Within DFT-PBEsol, cubic MnAl (manganese aluminum) [Pm3̄m] (spins parallel) is found to have an average volume per atom of 12.4 Å³/atom. orthorhombic FeMn [Pmma] was studied in MACE-MPA-0 (machine-learned potential), where its average volume per atom equals 10.4 Å³/atom. BaNbS3 [Pm-3m] (+1% biaxial strain in the (001) plane) was studied in AM05, where its average volume per atom equals 23.0 Å³/atom. Zn3Sn3Se5Te [C2/m] was studied in DFT-r2SCAN, where its average volume per atom equals 23.9 Å³/atom. A15 Mo3Si [Pm-3n] was studied in PET-OMAD-S (machine-learned potential), where its average volume per atom equals 14.3 Å³/atom. Experiment gives it a volume of 14.58 Å³/atom (diffraction). C4H10N2O4 [P212121] (at 2 GPa) was studied in r2SCAN+rVV10, where its average volume per atom equals 7.2 Å³/atom. Experimentally, C4H10N2O4 (P212121) at ambient pressure has a volume of 8.11 Å³/atom (diffraction). Within EDIP (force field), 21R-silicon carbide (at 4 GPa) is found to have an average volume per atom of 10.2 Å³/atom. In the lab, SiC (P3m1) at ambient pressure shows a volume of 10.33 Å³/atom (diffraction). Within PET-MAD-S 1.6 (machine-learned potential), trigonal In₄Pb [P3̄m1] is found to have an average volume per atom of 27.3 Å³/atom. monoclinic C₃H₆N₆O₅ [P2₁/c] (at 1.5 GPa) was studied in rVV10, where its average volume per atom equals 9.0 Å³/atom. Experiment gives C3H6N6O5 (P21/c) at ambient pressure a volume of 9.64 Å³/atom (173 K, diffraction). AgNiIn2 [P3m1] was studied in DFT-PBEsol, where its average volume per atom equals 18.6 Å³/atom. tetragonal BeCdGe₂P₄ [I4̄] was studied in DFT-PBEsol, where its average volume per atom equals 19.7 Å³/atom. monoclinic Mg₂Zn₃Se₃Te₂ [Cm] was studied in DFT-HSE06, where its average volume per atom equals 26.8 Å³/atom. orthorhombic Rh₅Cu₂ [Immm] (+1.2% uniaxial strain along [001]) was studied in PET-OMAD-S (machine-learned potential), where its average volume per atom equals 13.0 Å³/atom. Within DFT-PBEsol, LaY2RhPd2Al3 [Amm2] is found to have an average volume per atom of 19.9 Å³/atom. Within vdW-DF-cx, LaLi5 [F-43m] is found to have an average volume per atom of 23.1 Å³/atom. orthorhombic Fe₃Co₂PtNi₂ [Fmmm] was studied in EAM (force field), where its average volume per atom equals 11.3 Å³/atom.